RuWCN (space group Pmm2)
functional: MS2
electronic density of states near the Fermi level (within about 0.2 eV): 0.550 states/eV per atom
Fermi-surface average of v_F: 3.815 10⁵ m/s
spin polarization near the Fermi level: -18.31 %
highest spin magnetic moment among all atomic sites: 0.374 μ_B

SrPbTi2O6 (space group P4/mmm), uniaxial strain ε = -1% along [001]
functional: PET-MAD-S 1.6 (machine-learned potential)
volume: 12.0 Å³/atom

BVSi2 (space group R3m), at p = 8 GPa
functional: PET-OMat-S (machine-learned potential)
volume: 11.8 Å³/atom

Pb6SeS2Te3 (space group P31m)
functional: r²SCAN
electron effective mass: 0.69 mₑ

CsVBr3 (space group P63/mmc), (0001) biaxial strain, ε = +1.5%
functional: PET-OMat-S+D3(BJ) (machine-learned potential)
energy relative to the unstrained structure: 1.463 meV atom⁻¹
avg. in-plane stress (+ = tension): 0.471 GPa

Ag3CuAu2Sn2 (space group Pm)
functional: DFT-LDA
electronic density of states near the Fermi level (within about 0.2 eV): 0.273 states/eV per atom

InP (indium monophosphide) (space group I4/mcm)
functional: MACE-MPA-0 (machine-learned potential)
remark: without LO-TO splitting
highest Γ-point phonon frequency: 245 1/cm
experiment: InP (F-43m): highest zone-centre phonon = 304 cm⁻¹ (at room temperature, by Raman scattering, on a single crystal)

L10 NiPt (space group P4/mmm)
functional: DFT-LDA
minimum optical phonon frequency ω_min at the Γ point (imaginary modes negative): 199.1 1/cm

InGaNAs (space group P3m1)
functional: GGA-PBEsol
cell parameter a: 3.751 Å
cell parameter along the c axis: 6.189 Å
theoretical density: 6.022 g cm⁻³
mean NN distance: 2.131 Å
distance from nitrogen to the closest atom in its first coordination shell: 1.945 Å
maximum distance from N to its first-shell neighbors: 1.945 Å

BiSb3Te6 (space group Cm)
functional: PBE+D3
ΔE_f: -0.17 eV atom⁻¹

Fe3CoPt3Ni5 (space group Pmm2), -2.25% biaxial strain in the (001) plane
functional: EAM (force field)
volume: 11.6 Å³/atom

PbGeCSi (space group P3m1), (0001) biaxial strain, ε = -3.6%
functional: GGA-PBEsol
out-of-plane strain ε_⊥ for the (0001) orientation: 1.651 %

TiS2 (titanium disulphide) (space group P-3m1), uniaxial strain ε = -2.4% along [1-100]
functional: GFN1-xTB (tight binding)
remark: doubtful: it relaxed to a cell whose proportions differ from the given one's by over 8%
electronic density of states near the Fermi level (within about 0.2 eV): 0.330 states/eV per atom
Fermi-surface average of v_F: 1.029 10⁵ m/s
energy relative to the unstrained structure: 2.766 meV atom⁻¹
applied uniaxial stress (σ > 0 for tension): -2.403 GPa

InGaS2 (space group P63mc), in the InGaSe2 lattice
functional: r2SCAN+rVV10
minimum optical phonon frequency ω_min at the Γ point (imaginary modes negative): 13.40 1/cm

In2Ga3As5 (space group R3m), -2% biaxial strain in the (0001) plane
functional: PET-OMat-S (machine-learned potential)
energy relative to the unstrained structure: 7.981 meV atom⁻¹
avg. in-plane stress (+ = tension): -2.497 GPa

TaNbRu5Rh (space group Pmm2)
functional: PET-OMat-S (machine-learned potential)
remark: without LO-TO splitting
highest Γ-point phonon frequency: 197 1/cm